paraelectric antimony sulfide iodide (Pnma); r2SCAN+D3(BJ); unit cell dimension a 8.643 angstrom; cell parameter along the b axis 4.081 angstrom; c 10.25 angstrom; crystallographic density Dx 5.160 g/cm^3; mean distance to the closest neighbouring atom 2.687 angstrom; average distance between Sb and its 3 nearest neighbours 2.621 angstrom; vs measured: a = 8.52, b = 4.1, c = 10.13 Å (diffraction, on the paper's own axes), density = 5.33 g/cm³ (308 K, X-ray)
YIrAl (Imma); WC; N(E) within ~0.4 eV of EF 0.628 states/eV per atom